DFT results

fluorite-type SrCl2 (Fm-3m), neutral Cl vacancy, 24-atom cell; GGA-PBEsol; calculated largest Eg near the Fermi energy: 3.986 eV; calculated gap between the highest occupied and lowest unoccupied levels: 0.490 eV; vs measured: undoped SrCl2 (Fm-3m): band gap 7.5 eV
Na2AlInSi4O12 (C2), Li atom occupying a Na lattice site (site 2 of 2), 1 out of 4; HSE06@PBE; calculated largest Eg near the Fermi energy: 6.043 eV; calculated gap between the highest occupied and lowest unoccupied levels: 6.043 eV
ZnGa2Se4 (zinc gallium selenide) (I-4), +3% biaxial strain in the (001) plane; HSE06 hybrid DFT; calculated largest Eg near the Fermi energy: 2.262 eV; calculated gap between the highest occupied and lowest unoccupied levels: 2.262 eV; vs measured: unstrained ZnGa2Se4 (I-4): band gap 2.47 eV (powder, 295 K, diffuse reflectance)
InGa3Al2N6 (Cm), neutral Al on the Ga site (site 1 of 3), supercell size: 24 atoms; HSE06@PBE; calculated largest Eg near the Fermi energy: 2.905 eV; calculated gap between the highest occupied and lowest unoccupied levels: 2.905 eV
LuScB2O6 (R-3); HSE06 hybrid DFT; calculated largest Eg near the Fermi energy: 6.513 eV; calculated gap between the highest occupied and lowest unoccupied levels: 6.513 eV
MgO (Fm-3m), F substituting for O, 6.25% F; r2SCAN0 (remark: doubtful: the moment doesn't fit the electron count, so bands are partly filled on this k-mesh); calculated largest Eg near the Fermi energy: 6.141 eV; calculated gap between the highest occupied and lowest unoccupied levels: 0.000 eV; total magnetization of the cell: 0.750 μB; maximum site-projected spin moment: 0.018 μB; vs measured: undoped MgO (rocksalt, Fm-3m): band gap 7.5 eV (direct)
Al4TeSe2S (P3m1), Sn atom occupying an Al lattice site (site 4 of 4), ε_biaxial = +0.75%, strain plane (0001) in the ordered-cell basis, Sn doping level 6.25%; DFT-LDA; calculated largest Eg near the Fermi energy: 0.372 eV; calculated gap between the highest occupied and lowest unoccupied levels: 0.000 eV
zinc-blende CuCl (F-43m), Br substituting for Cl, 1 in 16; PBEsol+D3(BJ); calculated largest Eg near the Fermi energy: 0.945 eV; calculated gap between the highest occupied and lowest unoccupied levels: 0.945 eV; vs measured: undoped CuCl (F-43m): band gap 3.3 eV (at the zone centre)
ZrHfS2Se2 (P-3m1), neutral S on the Se site, supercell size: 24 atoms; r2SCAN0; calculated largest Eg near the Fermi energy: 1.891 eV; calculated gap between the highest occupied and lowest unoccupied levels: 1.891 eV
monoclinic InGaO3 (C2/m); HSE06 hybrid DFT; calculated largest Eg near the Fermi energy: 3.133 eV; calculated gap between the highest occupied and lowest unoccupied levels: 3.133 eV; vs measured: band gap 3.3 eV (β-Ga2O3 type, approximate)
MgZnO2 (Cm), N atom occupying an O lattice site (site 5 of 6), doped with 8.33% nitrogen; PBE0@PBE (remark: doubtful); calculated largest Eg near the Fermi energy: 2.569 eV; vs measured: MgZnO2 (alloy, P63mc): band gap 4.5 eV (film)
Pb2SnTiO6 (P4mm); HSE06 hybrid DFT; calculated largest Eg near the Fermi energy: 3.426 eV; calculated gap between the highest occupied and lowest unoccupied levels: 3.426 eV
S (sulfur) (P3221), Se substitutional, 1 out of 27; HSE06@PBE; calculated largest Eg near the Fermi energy: 3.438 eV; calculated gap between the highest occupied and lowest unoccupied levels: 3.438 eV; vs measured: undoped S (Fddd): band gap 2.65 eV (298 K)
Al2PAs (P3m1); optB88-vdW; calculated largest Eg near the Fermi energy: 1.544 eV; calculated gap between the highest occupied and lowest unoccupied levels: 1.544 eV
CdHg2Se3 (P3m1); HSE06 hybrid DFT (remark: doubtful); calculated largest Eg near the Fermi energy: 0.282 eV
ZrHf3O8 (P2/m), neutral O vacancy defect (site 2 of 4), supercell size: 24 atoms; DFT-LDA; calculated largest Eg near the Fermi energy: 2.522 eV; calculated gap between the highest occupied and lowest unoccupied levels: 0.719 eV
HgZn2SeTe2 (Cm), neutral Hg-on-Se antisite, under +4.5% of biaxial strain in the (10-10) plane (on the ordered crystal's own axes), 24-atom cell; r2SCAN+D4; calculated largest Eg near the Fermi energy: 0.299 eV; calculated gap between the highest occupied and lowest unoccupied levels: 0.299 eV
YScSi2O7 (C2/m), neutral native Si interstitial, supercell size: 44 atoms; GGA-PBEsol; calculated largest Eg near the Fermi energy: 2.325 eV; calculated gap between the highest occupied and lowest unoccupied levels: 1.465 eV
GeSi2O6 (C2); HSE06@PBE; calculated largest Eg near the Fermi energy: 6.477 eV; calculated gap between the highest occupied and lowest unoccupied levels: 6.477 eV
Ga2PAs (Pm), neutral Ga vacancy defect (site 6 of 6), supercell size: 24 atoms; r2SCAN+D3(BJ)-ATM; calculated largest Eg near the Fermi energy: 1.379 eV; calculated gap between the highest occupied and lowest unoccupied levels: 0.000 eV; vs measured: undoped GaP0.5As0.5 (alloy, F-43m): band gap 2.05 eV
HfSnS4 (P-3m1), neutral S on the Hf site, supercell size: 24 atoms; rev-vdW-DF2; calculated largest Eg near the Fermi energy: 1.113 eV; calculated gap between the highest occupied and lowest unoccupied levels: 1.113 eV
ScGaN2 (R-3m); DFT-LDA; calculated largest Eg near the Fermi energy: 1.373 eV; calculated gap between the highest occupied and lowest unoccupied levels: 1.373 eV
GaSc5N6 (Pm); SCAN; calculated largest Eg near the Fermi energy: 1.142 eV; calculated gap between the highest occupied and lowest unoccupied levels: 1.142 eV
Al2O3 (alumina) (R-3); HSE06 hybrid DFT; calculated largest Eg near the Fermi energy: 7.736 eV; calculated gap between the highest occupied and lowest unoccupied levels: 7.736 eV; vs measured: Al2O3 (α, R-3c): band gap 8.8 eV (direct)